NaGa(CO$_{3}$)(OH)$_{2}$ in Imma, #74
functional: HSE06
calculated E$_{gap}$: 6.22 eV

RuCrBa$_{2}$O$_{6}$ in P6$_{3}$mc, #186, double counting: following, kelvin: 600
functional: PBEsol+DMFT at 600 K
DMFT magnetic-ion character of the band-edge states (lesser of the two edge values, 0 if there is no gap or a broad band defines it): 44 %

TaMn$_{2}$O$_{6}$ in P4$_{2}$nm, #102
functional: r²SCAN+U
average volume per atom: 10.5 Å^3/atom

FeAgOF$_{2}$ in P6$_{3}$/mmc, #194
functional: r²SCAN+U
largest local moment: 3.85 Bohr magnetons
magnetization: 0.00 T
energy gain of the FM state over the most stable alternative spin configuration: -189 meV per magnetic atom

CdPt$_{2}$Eu$_{2}$ in Immm, #71
functional: r²SCAN
crystal density: 11.38 g/cm³
decomposition energy ΔE$_{d}$ (compound minus competing phases): 15 meV/atom
E$_{coh}$: 4.26 eV per atom
DOS at the Fermi level: 0.74 per eV per atom

La$_{4}$SbO$_{4}$I in Cmmm, #65
functional: PBE
crystal density: 6.27 g/cm³
decomposition energy ΔE$_{d}$ (compound minus competing phases): -41 meV/atom
E$_{coh}$: 6.19 eV per atom

FeMnO$_{4}$ in I-4, #82
functional: r²SCAN+U
crystal density: 2.79 g/cm³
decomposition energy ΔE$_{d}$ (compound minus competing phases): 299 meV/atom

Be$_{2}$MgLa$_{2}$O$_{6}$ in R-3m, #166
functional: DD-r²SCANH with spin-orbit coupling
smallest vertical gap relative to the band gap E$_{g}$, both from DD-r2SCANH: 0.00 eV

Fe$_{2}$CuRbO$_{4}$ in P2$_{1}$, #4
functional: r²SCAN
largest local moment: 3.45 Bohr magnetons
magnetization: 0.00 T
energy gain of the FM state over the most stable alternative spin configuration: -459 meV per magnetic atom

UNBr in P4/nmm
functional: HSE06+D3
largest local moment: 1.68 Bohr magnetons
magnetization: 0.42 T
energy gain of the FM state over the most stable alternative spin configuration: 1 meV per magnetic atom

BiPbCsBr$_{6}$ in P2$_{1}$/m, #11
functional: HSE06
calculated smallest valence-to-conduction band separation at the same k-point: 3.54 eV

PtSCl in C2/m, #12
functional: r²SCAN+D4
crystal density: 6.54 g/cm³

Ni4Ga3Al in R3
functional: r²SCAN
total magnetic moment per atom: 0.00 μB/atom

SrLiP in P-62m, #189
functional: PBE
crystal density: 3.09 g/cm³
decomposition energy ΔE$_{d}$ (compound minus competing phases): 29 meV/atom
E$_{coh}$: 3.21 eV per atom

SrGd6Pd3 in P63mc
functional: r²SCAN
total magnetic moment per atom: 4.80 μB/atom

olivine-type LuNaSiO$_{4}$
functional: HSE06
average volume per atom: 12.8 Å^3/atom

Bi$_{2}$PtCs$_{2}$ in Cmcm, #63, spin-restricted
functional: r²SCAN+rVV10
average volume per atom: 39.7 Å^3/atom

NiTlCs$_{2}$O$_{4}$ in C2/m, #12
functional: r²SCAN+U
total magnetic moment per atom: 0.00 μB/atom

Cr$_{2}$GaTlO$_{8}$ in C2/m, #12
functional: r²SCAN
crystal density: 4.61 g/cm³
decomposition energy ΔE$_{d}$ (compound minus competing phases): -29 meV/atom
E$_{coh}$: 4.67 eV per atom

Zr7B10S2 in P-6m2
functional: PBE
total magnetic moment per atom: 0.00 μB/atom

Be$_{4}$KSbO$_{7}$ in F-43m, #216
functional: r²SCAN
formation energy from the elements: -2.54 eV per atom

ClF$_{3}$ in P1, #1
functional: r²SCAN+rVV10
crystal density: 2.50 g/cm³
decomposition energy ΔE$_{d}$ (compound minus competing phases): 40 meV/atom
E$_{coh}$: 1.69 eV per atom
measured: ClF3 (solid, Pnma): density = 2.53 g/cm³ (153 K)

CuFrCl$_{3}$ in C222$_{1}$, #20
functional: r²SCAN+rVV10
total magnetic moment per atom: 0.00 μB/atom

ZrY$_{2}$O$_{4}$Te in P4/mmm, #123
functional: r²SCAN
average volume per atom: 15.8 Å^3/atom

alpha-VSr$_{2}$O$_{4}$
functional: PBE
largest local moment: 0.65 Bohr magnetons
magnetization: 0.00 T
absolute value of the spin polarization at E$_{F}$: 0.0 %
energy gain of the FM state over the most stable alternative spin configuration: -1 meV per magnetic atom

Au2ICl3 in P3112
functional: PET-MAD, harmonic (on a structure that the potential relaxed and DFT didn't)
lowest zone-center optical phonon frequency (MLIP, imaginary shown as negative): 16 cm-1
maximum phonon frequency at Γ from a machine-learned interatomic potential (no NAC): 346 cm-1
lowest cell-doubling zone-boundary phonon frequency (MLIP, imaginary modes shown as negative): 9 cm-1
most negative phonon frequency (MLIP, 0 if no imaginary modes): 0 cm-1
highest phonon wavenumber calculated with a machine-learning force field: 346 cm-1
⟨ω$_{ph}$⟩ (ML potential): 129 cm-1

Rb3Au3Bi2 in R-3m
functional: HSE06
calculated E$_{gap}$: 1.45 eV

NaSCN in R3m, #160
functional: r²SCAN
average volume per atom: 19.6 Å^3/atom
measured: NaSCN (Pnma): volume = 19.36 Å³/atom (diffraction)

C$_{2}$H$_{2}$NCl$_{2}$ in C2/m, #12
functional: r²SCAN+D4
crystal density: 1.86 g/cm³
decomposition energy ΔE$_{d}$ (compound minus competing phases): 321 meV/atom

PtCs$_{3}$I in R3c, #161
functional: HSE06
calculated E$_{gap}$: 1.67 eV

YNi2Si2 in I4/mmm
functional: the RPA on formation and cohesion (on PBEsol's orbitals)
formation energy from exact exchange plus RPA correlation (EXX+RPA): -0.82 eV per atom

NbLiN$_{2}$ in R-3m, #166
functional: r²SCAN+rVV10
total magnetic moment per atom: 0.00 μB/atom